Computed values

zinc-blende InP in F-43m; SCAN; unit-cell edge length a: 5.892 Å; vs expt.: a = 5.869 Å (sphalerite, 291.15 K)
Bi2Ge3O9 in P63/m; revPBE; mean atomic volume: 16.8 Å^3/atom; vs expt.: volume 14.86 Å³/atom (diffraction)
barium hexaboride (BaB6) in Pm-3m, cubic; HSE06+D3; heat of formation: -0.52 eV/atom; vs expt.: formation enthalpy -79.6 kcal/mol (298 K)
chalcopyrite copper gallium disulfide; PBE0; single-crystal elastic constant C33: 114 GPa; single-crystal elastic constant C44: 52.3 GPa; single-crystal elastic constant C66: 52.1 GPa
sodium (Na) in Im-3m, cubic; r²SCAN+rVV10; unit-cell edge length a: 4.209 Å; vs expt.: a = 4.22 Å (bcc)
spinel CdIn2O4 in Fd-3m, on the r2SCAN structure; DD-RSH-CAM with spin-orbit coupling; calculated bandgap energy: 3.61 eV
zinc-blende beryllium sulphide in F-43m, cubic; DFT (PBEsol); heat of formation: -1.10 eV/atom; vs expt.: formation enthalpy -55.8 kcal/mol (298 K)
defect chalcopyrite mercury thiogallate in I-4, tetragonal; r²SCAN+D3; mean atomic volume: 22.4 Å^3/atom; vs expt.: volume 22.21 Å³/atom (diffraction)
Sm2Ti2O5S2 in I4/mmm, tetragonal; optB88-vdW; unit-cell edge length a: 3.826 Å; lattice parameter c: 23.203 Å; vs expt.: a = 3.819, c = 22.964 Å (diffraction)
Na3Sn2ClF6 in R-3c, rhombohedral; r²SCAN0; heat of formation: -2.60 eV/atom
Lu2O3 in Ia-3; revPBE; single-crystal elastic constant C33: 219 GPa; single-crystal elastic constant C44: 73.8 GPa; single-crystal elastic constant C66: 73.8 GPa
cubic thallium cadmium sulfate; r²SCAN+D3 (remark: D3 may have made this false); mean atomic volume: 14.8 Å^3/atom; vs expt.: volume 14.89 Å³/atom (295 K, diffraction)
EuCdGeSe4 in Ama2, orthorhombic; r²SCAN0; heat of formation: -1.12 eV/atom
pyrite-type platinum diantimonide; DFT (PBE); aggregate shear modulus: 56.0 GPa; aggregate Young's modulus: 143 GPa; aggregate Poisson's ratio: 0.273; single-crystal elastic constant C11: 210 GPa; single-crystal elastic constant C12: 51.8 GPa; single-crystal elastic constant C13: 51.8 GPa; vs expt.: C11 260 GPa (pyrite, single crystal, 298 K, ultrasonic pulse-echo), C12 68 GPa (pyrite, single crystal, 298 K, ultrasonic pulse-echo)
pyrophanite (MnTiO3) in R-3; PBE+U; calculated smallest direct band-gap energy E_g,dir: 2.78 eV
Zr3Al in Pm-3m; vdW-DF-cx; mean atomic volume: 20.4 Å^3/atom; vs expt.: volume 21.18 Å³/atom (diffraction)
orthorhombic OsB2 in Pmmn; RPBE; mean atomic volume: 9.4 Å^3/atom; vs expt.: volume 9.14 Å³/atom (diffraction)
Mg3(BO3)2 in Pnnm; HSE06 hybrid DFT; calculated smallest direct band-gap energy E_g,dir: 7.61 eV
corundum-type Mg4Ta2O9; r²SCAN+D3 (remark: the highest of several in any direction); LO phonon frequency at Γ: 815 1/cm
Be3Al2Si6O18 beryl; BEEF-vdW; unit-cell edge length a: 9.315 Å; lattice parameter c: 9.255 Å; vs expt.: a = 9.2, c = 9.15 Å (beryl)
spinel nickel chromite in Fd-3m, cubic; revPBE+D3 (remark: D3 may have made this false); magnetic moment: 0.57 Bohr magnetons per atom; vs expt.: saturation moment per atom 0.0471 μB (spinel)
parascandolaite (potassium magnesium trifluoride); optB86b-vdW; mean atomic volume: 12.9 Å^3/atom; vs expt.: volume 12.70 Å³/atom (diffraction)
CaZn2P2 in P-3m1; rev-vdW-DF2; mean atomic volume: 18.9 Å^3/atom; vs expt.: volume 19.31 Å³/atom (diffraction)
alpha-MoSi2 in I4/mmm; r²SCAN0; heat of formation: -0.58 eV/atom; vs expt.: formation enthalpy -137.1 kJ/mol (298 K, combustion calorimetry)